Computed values

Task: estimate the r2SCAN+D4 result for ordered Cs1.5K0.5LiP [Pm, no. 6].
Answer: mean atomic volume 33.4 Å^3/atom

Task: estimate the PET-OMAD-S (machine-learned potential) result for cubic WO3.
Answer: mean atomic volume 13.8 Å^3/atom
In experiments on WO3 (P21/c), the volume is 13.24 Å³/atom (diffraction).

Q: What does PET-OMAD-S (machine-learned potential) give for ordered GeS0.8Se0.2 [R-3m, no. 166]?
A: The mean atomic volume is 19.5 Å^3/atom.

Task: estimate the DFT-r2SCAN result for ordered Mg0.5Cd0.5S0.75Se0.25 [P3m1, no. 156].
Answer: mean atomic volume 24.9 Å^3/atom

Task: estimate the MACE-MPA-0 (machine-learned potential) result for LaSc2O4I [P4/mmm, no. 123].
Answer: mean atomic volume 17.8 Å^3/atom

Task: estimate the DFT-r2SCAN result for ordered Zr0.5Hf1.5AlC [P3m1, no. 156].
Answer: mean atomic volume 16.8 Å^3/atom

Task: estimate the MACE-MPA-0 (machine-learned potential) result for CsNa2Bi [Pmmn] (-0.5% uniaxial strain along [010]).
Answer: mean atomic volume 41.4 Å^3/atom

Q: What does SCAN+rVV10 give for Li2InGaSe4 [I-4]?
A: The mean atomic volume is 24.3 Å^3/atom.

Task: estimate the GFN1-xTB (tight binding) result for ordered AlP0.25As0.75 [C2/m, no. 12].
Answer: mean atomic volume 16.6 Å^3/atom

Task: estimate the DFT-PBEsol result for AuCuInGaTe4 [I-4, no. 82].
Answer: mean atomic volume 29.5 Å^3/atom

Task: estimate the DFT-PBEsol result for Hf5Cr [P4/mmm, no. 123].
Answer: mean atomic volume 19.7 Å^3/atom

Q: What does DFT-PBEsol give for Zn3In [P6_3/mmc, no. 194]?
A: The mean atomic volume is 17.2 Å^3/atom.

Task: estimate the DFT-PBEsol result for ZrRu3Si2 [P6/mmm, no. 191].
Answer: mean atomic volume 15.0 Å^3/atom

Task: estimate the r2SCAN+D4 result for LuAuSSe [R-3m, no. 166].
Answer: mean atomic volume 22.2 Å^3/atom

Task: estimate the r2SCAN+rVV10 result for Pd3In [Pmmn, no. 59].
Answer: mean atomic volume 15.8 Å^3/atom

Q: What does r2SCAN+rVV10 give for PbSnO3 [Cmcm]?
A: The mean atomic volume is 13.9 Å^3/atom.
Experiment gives PbSnO3 (Fd-3m) a volume of 15.39 Å³/atom (diffraction).